1. LuNbO$_4$ (space group P$\bar{4}$m2, no. 115): PBEsol volume 11.0 Å³ per atom
2. HfZrCN (space group P4/mmm, no. 123): PBEsol volume 12.0 Å³ per atom
3. Co4GeSi (space group P-6m2), at 2.5 GPa: PET-MAD-S 1.6 (machine-learned potential) volume 10.6 Å³ per atom
4. Pb$_2$ZrTiO$_6$ (space group Pmm2, no. 25), -0.75% equibiaxial strain in (100): SevenNet-0 (machine-learned potential) volume 13.9 Å³ per atom
5. MgZnO$_2$ (space group R3m, no. 160): LDA volume 11.4 Å³ per atom
6. NaLiAsPN$_4$ (space group I$\bar{4}$, no. 82), -1.5% [001] uniaxial strain: PET-OMAD-S (machine-learned potential) volume 11.0 Å³ per atom
7. NbTiV$_2$Si$_4$ (space group Pmmm, no. 47), +1% equibiaxial strain in (010): PBEsol volume 13.8 Å³ per atom
8. Ba$_2$ZrSnO$_6$ (space group P4/mmm, no. 123), +2.4% equibiaxial strain in (110): rigid-ion Morse (force field) volume 14.9 Å³ per atom
9. HfGeO$_4$ (space group C2/m, no. 12): SevenNet-0 (machine-learned potential) volume 13.1 Å³ per atom [experiment: HfGeO4 (I41/a): volume 10.34 Å³/atom (diffraction)]
10. Li$_2$Fe$_3$TeO$_8$ (space group P6$_3$mc, no. 186), +1.5% equibiaxial strain in (0001): MACE-MPA-0 (machine-learned potential) volume 11.4 Å³ per atom
11. Ga$_2$AlN$_3$ (space group P3m1, no. 156), +0.75% equibiaxial strain in (0001): PBEsol volume 11.2 Å³ per atom
12. Gd$_2$SeTe (space group R$\bar{3}$m, no. 166): PBEsol volume 26.4 Å³ per atom
13. Si$_2$GeC (space group P$\bar{4}$m2, no. 115): PBEsol volume 15.0 Å³ per atom
14. Li$_2$LaIn (space group Fm$\bar{3}$m, no. 225): r2SCAN volume 22.7 Å³ per atom
15. K$_2$TaNbO$_6$ (space group P4/mmm, no. 123): LDA volume 12.3 Å³ per atom
16. LiBaMnF$_6$ (space group Cc, no. 9): PBE+U volume 15.5 Å³ per atom